First-principles data

When coulsonite (FeV2O4) is calculated with BEEF-vdW, the average volume per atom is 11 A^3/atom. Experimentally, FeV2O4 (Fd-3m) has a volume of 10.79 Å³/atom (diffraction).
We ran r2SCAN0 on CaTi2O4-type magnesium chromite and found that its theoretical energy band gap is 5.5 eV. As measured, MgCr2O4 (Fd-3m) has a band gap of 3.47 eV (nanostructure, UV-vis absorbance).
We ran vdW-DF3-opt2 on alpha-NbO2 in I41/a and found that its lattice parameter a is 13.695 angstrom and its length of lattice vector c is 6.023 angstrom. When it is measured, a = 13.7, c = 5.987 Å (low-temperature tetragonal, 298 K).
We ran PBE0 on rock-salt SrS in Fm-3m (remark: without LO-TO splitting) and found that its highest-frequency Γ mode without LO–TO splitting is 181 cm^-1. In the lab, it shows a zone-centre TO phonon of 194 cm⁻¹ (NaCl type).